Computed values

α-Al2O3 [R-3c] was studied in AFQMC on the volume (with the RPA's size correction), where its V_0 (AFQMC) equals 8.57 Å³/atom, its AFQMC volume correction equals 0.8 % and its auxiliary-field QMC bulk modulus B equals 249 GPa. When it is measured, the volume is 8.47 Å³/atom (diffraction) and the bulk modulus is 251 GPa (trigonal, polycrystal, 293 K).
Sr2Y2S5 [P21/m] was studied in r2SCAN, where its ρ equals 3.70 g/cm³ and its atomization energy per atom equals 5.39 eV/atom.